DFT results

[DFT (r2SCAN)] ZrFe4P2 in P42/mnm: net spin moment = 1.34 μB per atom
[r²SCAN+U] schafarzikite-type NiSb2O4: net spin moment = 0.00 μB per atom
[r²SCAN+rVV10] PbGa2PaBr8 in P2/m: net spin moment = 0.08 μB per atom
[DFT (r2SCAN)] Sr2CuMnO3S in P4/nmm: net spin moment = 0.50 μB per atom
[DFT (r2SCAN)] CrCoP in Pnma: net spin moment = 0.47 μB per atom
[DFT (r2SCAN)] CaLaBiFeO6 in Pc: net spin moment = 0.41 μB per atom
[DFT (r2SCAN)] ZrCoAs in Pnma: net spin moment = 0.00 μB per atom
[DFT (r2SCAN)] fluorite-type GdH2: net spin moment = 0.00 μB per atom
[r²SCAN+rVV10] Sr6PtN in C2/m: net spin moment = 0.07 μB per atom
[r²SCAN+rVV10] 2H-VS2 in P63/mmc: net spin moment = 0.00 μB per atom
[r²SCAN+rVV10] PtVTe4 in C2/m: net spin moment = 0.29 μB per atom
[r²SCAN+U+rVV10] MoOF2 in Immm: net spin moment = 0.00 μB per atom
[r²SCAN+U] Ba2NiF6 in I4/mmm: net spin moment = 0.00 μB per atom
[r²SCAN+rVV10] CrZr3Se8 in R-3m: net spin moment = 0.00 μB per atom
[DFT (r2SCAN)] Ta5MnRu4 in P4/mmm: net spin moment = 0.00 μB per atom
[DFT (r2SCAN)] Sc3Se in Cmcm: net spin moment = 0.00 μB per atom
[DFT (r2SCAN)] double perovskite Sr2FeMoO6 in I4/m: net spin moment = 0.40 μB per atom; vs experiment: saturation moment per atom = 0.325 μB (tetragonal double perovskite, polycrystal, 100 K, magnetisation curve)
[r²SCAN+U] BaFe2(P2O7)F2 in Pmmn: net spin moment = 0.00 μB per atom
[DFT (r2SCAN)] Mn3Nb(PO4)6 in R3: net spin moment = 0.06 μB per atom
[r²SCAN+U] double perovskite Ba2CoWO6: net spin moment = 0.00 μB per atom; vs experiment: saturation moment per atom = 0.21 μB (in a saturating field, 1.6 K, pulsed-field magnetization)
[DFT (r2SCAN)] CsNi2F6 in Fd-3m: net spin moment = 0.33 μB per atom
[r²SCAN+U] Mn2O(BO3) in P21/c: net spin moment = 0.00 μB per atom
[r²SCAN+rVV10] CaMnC in P4/nmm: net spin moment = 0.00 μB per atom
[r²SCAN+rVV10] mackinawite (FeS): net spin moment = 0.00 μB per atom
[r²SCAN+U+rVV10] Ni2CoCl6 in C2/m: net spin moment = 0.00 μB per atom
[r²SCAN+rVV10] AmBr2F in Cm: net spin moment = 0.00 μB per atom
[r²SCAN+U] AlV2O4 in I41/amd: net spin moment = 0.00 μB per atom
[DFT (r2SCAN)] Y6Al2O in Fm-3m: net spin moment = 0.00 μB per atom
[r²SCAN+U+rVV10] Ca2MnI6 in R-3: net spin moment = 0.00 μB per atom
[r²SCAN+rVV10] GdPSeS3 in P21/m: net spin moment = 0.00 μB per atom
[DFT (r2SCAN)] α-Sr2VO4 in I4/mmm: net spin moment = 0.14 μB per atom
[r²SCAN+U+rVV10] NiSb2F12 in P-1: net spin moment = 0.00 μB per atom